| Compound | Symmetry | Theory | ΔHf [eV per atom] | measured |
|---|---|---|---|---|
| Al₄As₂O₉ | Pbam | DFT-r2SCAN | -2.64 | - |
| SnBeAg₂S₄ | I-42m | DFT-r2SCAN | -0.51 | - |
| AlZn₂AgO₄ | I-42m | DFT-r2SCAN | -1.82 | - |
| paradamite (Zn₂AsO₅H) | - | DFT-r2SCAN | -1.49 | Zn2AsO5H (Pnnm): formation enthalpy = -1402 kJ/mol, or -1.614 eV/atom (powder, 298.15 K, acid-solution calorimetry in 5 N HCl) |
| V₂Si₄O₁₁ | P-1 | r²SCAN+U | -2.86 | - |
| HfSi₂O₆ | C2/c | DFT-r2SCAN | -3.26 | - |
| O3-ScNaO₂ | - | DFT-r2SCAN | -3.11 | - |
| Cu₂BaGeSeS₃ | P1 | DFT-r2SCAN | -0.90 | - |
| rucklidgeite (Bi₂PbTe₄) | - | r²SCAN+rVV10 | -0.33 | formation enthalpy = -168.5 kJ/mol (298 K) |
| zircon-type ytterbium vanadate | - | DFT-r2SCAN | -3.08 | - |
| Cu3AsO4 | I-42m | DFT-r2SCAN | -0.72 | - |
| UK₂Te₃ | C2/m | r²SCAN+rVV10 | -1.23 | - |